When Na2YAuCl6 [Fm-3m] is calculated with DFT (PBE), the average volume per atom is 30.2 Å³ per atom.
We ran SevenNet-0 (machine-learned potential) on SiSn [Imm2] and found that its average volume per atom is 27.5 Å³ per atom.
When monoclinic Ga₂Al₂SbAs₃ [Cm, #8] (+0.75% equibiaxial strain in (010)) is calculated with DFT (PBE), the average volume per atom is 25.4 Å³ per atom.
When tetragonal Hf₂Si₂PI [P4mm, #99] is calculated with SevenNet-0 (machine-learned potential) (remark: doubtful: it relaxed to a cell whose proportions differ from the given one's by over 8%), the average volume per atom is 20.6 Å³ per atom.
When monoclinic Ge₄SSeTe₂ [C2/m, #12] is calculated with DFT (PBE), the average volume per atom is 24.5 Å³ per atom.
We ran DFT (PBEsol) on perovskite-type rubidium niobate [Amm2, #38] and found that its average volume per atom is 13.4 Å³ per atom. As measured, it has a volume of 13.63 Å³/atom (300 K, diffraction).
We ran DFT (PBE) on rhombohedral ScGa₂AlO₆ [R3, #146] and found that its average volume per atom is 10.2 Å³ per atom.
We ran DFT (PBEsol) on monoclinic YSc₃AlN₅ [Cm, #8] (+1% equibiaxial strain in (010)) and found that its average volume per atom is 11.5 Å³ per atom.
When tetragonal Sr₂TiSnO₆ [P4/mmm, #123] is calculated with r2SCAN meta-GGA, the average volume per atom is 12.7 Å³ per atom.
When rhombohedral TaWCN [R3m, #160] is calculated with DFT (PBE), the average volume per atom is 10.9 Å³ per atom.
When tetragonal Cd₂SnMgO₄ [P4mm, #99] (P = 2.5 GPa) is calculated with PET-MAD-S 1.6 (machine-learned potential), the average volume per atom is 14.0 Å³ per atom.
When trigonal In₂Al₄N₅P [P3m1, #156] (+0.5% equibiaxial strain in (0001)) is calculated with PET-MAD-S 1.6 (machine-learned potential), the average volume per atom is 13.5 Å³ per atom.
We ran DFT (PBE) on 2H-Si₀.₅Ge₀.₅ and found that its average volume per atom is 22.1 Å³ per atom.
When Sc4Ga3BN8 [Pm] (at 3 GPa) is calculated with PET-OMat-S (machine-learned potential), the average volume per atom is 12.1 Å³ per atom.
We ran PET-OMat-S (machine-learned potential) on hcp rhenium and found that its average volume per atom is 15.0 Å³ per atom. In experiments on Re (P63/mmc), the volume is 14.71 Å³/atom (diffraction).
We ran SevenNet-0+D3(BJ) (machine-learned potential) on Lu2InN3 [Immm] and found that its average volume per atom is 13.0 Å³ per atom.